Computed values

Mg$_{3}$HfAu$_{4}$ (P4/mmm) | PBEsol+SOC | average DOS within approximately ±0.2 eV of the Fermi level 0.484 states/eV per atom
CuZrF6 (I4/m) | OFR2 (remark: doubtful: it includes the strain energy of another functional's geometry) | total energy with respect to the P$\bar{3}$ structure -85.26 meV per atom
IrCuZnGa (I$\bar{4}$m2), (001) biaxial strain, ε = +1.2% | TASK | average DOS within approximately ±0.2 eV of the Fermi level 0.294 states/eV per atom | average Fermi velocity 7.986 10⁵ m/s
PbB$_{2}$S$_{4}$ (I422), in the unit cell of PbB$_{2}$Se$_{4}$ | RS-DDH | theoretical direct gap E$_{g}$,dir 3.210 eV
Ni2GaSnAl (P21/m) | r2SCAN+rVV10 | formation energy per atom -0.37 eV atom⁻¹
Cs$_{2}$LiNF$_{6}$ (Fm$\bar{3}$m), at 6 gigapascals | EV93 (remark: doubtful) | reciprocal of the direction-averaged inverse hole effective mass 4.063 m_0
Ba2AlBiO6 (Fm-3m) | r2SCAN+rVV10 | average volume per atom 13.4 Å3/atom
Te$_{2}$O$_{2}$SeS (Pm) | HSE06+D3 | theoretical E$_{gap}$ 2.29 eV
UIr2 (Fd-3m) | DFT-r2SCAN (remark: doubtful) | B$_{0}$ 222 GPa
Al$_{2}$SeS, two-dimensional structure, in the unit cell of Ga$_{2}$SeS | DFT-PBEsol | reciprocal of the direction-averaged inverse hole effective mass 2.518 m_0
Ce$_{2}$Pt$_{4}$ZnAl$_{3}$ (P$\bar{4}$m2) | DFT-r2SCAN (remark: doubtful: it includes the strain energy of another functional's geometry) | formation energy per atom -1.04 eV atom⁻¹
Mn2Rh3Ge (P-3m1), at 9 GPa | DFT-PBEsol | (V − V$_{0}$)/V$_{0}$ -3.707 %
ilmenite-type ZnTiO$_{3}$, ε_[0001] = +1%, uniaxial | DFT-PBEsol | average volume per atom 10.3 Å3/atom
Cs2LuScSe4 (R-3m) | DFT-PBEsol | lowest zone-center optical phonon frequency (negative if imaginary) 36.05 1/cm
Sc3YSe3S3 (R3) | DFT-HSE06 | theoretical direct gap E$_{g}$,dir 2.668 eV
NbMo$_{2}$Mn$_{6}$Si$_{3}$ (C2/m) | rMS-RPBEl | theoretical E$_{gap}$ 0.00 eV
Mo$_{2}$IrCo$_{5}$ (Amm2), +2.25% [010]/[100] shear strain | PET-OMat-S (machine-learned potential) | E$_{strained}$ − E$_{unstrained}$ 2.048 meV per atom | shear stress σ$_{s}$ 2.452 GPa
Lu$_{9}$Al$_{3}$SO$_{2}$ (P$\bar{3}$m1) | DFT-r2SCAN | average volume per atom 20.7 Å3/atom
LaLu$_{2}$Ni$_{4}$Zn$_{2}$ (C2/m) | MS1 (remark: doubtful: it includes the strain energy of another functional's geometry) | formation energy per atom -0.42 eV atom⁻¹
L12 Fe$_{3}$Ga, ε_[111] = -0.75%, uniaxial | DFT-PBEsol | average DOS within approximately ±0.2 eV of the Fermi level 0.563 states/eV per atom | average Fermi velocity 2.661 10⁵ m/s | spin polarization near E$_{F}$ -2.90 % | largest atomic spin magnetic moment 2.300 μB | E$_{strained}$ − E$_{unstrained}$ 0.761 meV per atom | longitudinal stress in uniaxial tension (+) or compression (−) -2.470 GPa; vs experiment: unstrained Fe3Ga (Fm-3m): ordered moment 2.5 μB (for Fe)
CoV$_{3}$P$_{4}$ (Pm) | PET-OMat-S (machine-learned potential) | Voigt–Reuss–Hill shear modulus 102.9 GPa | VRH-averaged elastic modulus E 253.9 GPa | Voigt-Reuss-Hill Poisson ratio ν$_{VRH}$ 0.234 | v$_{L}$ (polycrystal) 7.436 km s⁻¹ | aggregate shear-wave velocity V$_{S}$ 4.383 km s⁻¹ | Debye characteristic temperature from elastic data 614.8 K
TlCaSbCl$_{6}$ (P312) | DFT (LDA) (remark: doubtful: it relaxed to a cell whose proportions differ from the given one's by over 8%) | average volume per atom 29.2 Å3/atom
Mg$_{2}$Hg$_{4}$SSe$_{5}$ (P3m1), (0001) biaxial strain, ε = -1% | DFT-HSE06 | theoretical direct gap E$_{g}$,dir 0.445 eV
hcp Ni (P6$_{3}$/mmc), ε_[0001] = +1.5%, uniaxial | WC | average DOS within approximately ±0.2 eV of the Fermi level 1.939 states/eV per atom | average Fermi velocity 2.224 10⁵ m/s | spin polarization near E$_{F}$ -82.30 % | largest atomic spin magnetic moment 0.657 μB; vs experiment: unstrained Ni (Fm-3m): ordered moment 0.6 μB (for Ni, reduced to saturation at 0 K)